{"compound": "hexagonal SrCuSi", "space_group": "P63/mmc", "method": "DFT (LDA)", "density of states N(E) averaged over approximately EF ± 0.2 eV [states/eV per atom]": 0.710}
{"compound": "cubic VRh", "space_group": "Pm-3m", "method": "LDA+SOC", "density of states N(E) averaged over approximately EF ± 0.2 eV [states/eV per atom]": 1.780, "largest atomic spin magnetic moment [μB]": 1.113, "maximum absolute site-resolved orbital moment m_orb [μB]": 0.004}
{"compound": "TaW7", "space_group": "P4/mmm", "method": "MS2", "remark": "doubtful", "density of states N(E) averaged over approximately EF ± 0.2 eV [states/eV per atom]": 0.362}
{"compound": "Mg2Pt4Pd2B", "space_group": "I4/mmm", "method": "WC", "density of states N(E) averaged over approximately EF ± 0.2 eV [states/eV per atom]": 0.516}
{"compound": "B2 CoGa", "space_group": "Pm-3m", "system": "+3% biaxial strain in the (111) plane", "method": "N12-SX", "density of states N(E) averaged over approximately EF ± 0.2 eV [states/eV per atom]": 0.259, "mean Fermi speed [10⁵ m/s]": 4.665, "E(ε) − E(0) [meV/atom]": 23.39, "mean in-plane normal stress in the tension-positive convention [GPa]": 11.03}
{"compound": "orthorhombic Ta3Al5", "space_group": "Cmmm", "method": "DFT-r2SCAN", "density of states N(E) averaged over approximately EF ± 0.2 eV [states/eV per atom]": 0.439, "isotropic shear modulus μ (Hill approximation) [GPa]": 80.58, "Hill-averaged Young's modulus [GPa]": 205.6, "νH": 0.276, "longitudinal sound speed in the polycrystalline material [km/s]": 5.470, "vt (polycrystal) [km/s]": 3.044}
{"compound": "AlB2-type CrB2", "space_group": "P6/mmm", "system": "+0.75% shear strain between [1-100] and [11-20]", "method": "DFT (LDA)", "density of states N(E) averaged over approximately EF ± 0.2 eV [states/eV per atom]": 0.835, "mean Fermi speed [10⁵ m/s]": 2.943, "largest atomic spin magnetic moment [μB]": 0.000, "E(ε) − E(0) [meV/atom]": 0.260, "shear stress τ [GPa]": 1.530, "spin polarization near EF [%]": 48.84, "expt.": "CrB2 (P6/mmm): ordered moment 0.5 μB (for Cr, in a cycloidal order, by neutron scattering, on a very thin sample)"}
{"compound": "trigonal Hf3Pt2", "space_group": "P-3m1", "method": "AM05", "density of states N(E) averaged over approximately EF ± 0.2 eV [states/eV per atom]": 0.959}